Simulation summary

Li2AuTl (F-43m, #216) by r2SCAN meta-GGA -> cell volume per atom 17.8 A^3/atom; vs expt.: volume = 17.56 Å³/atom (diffraction)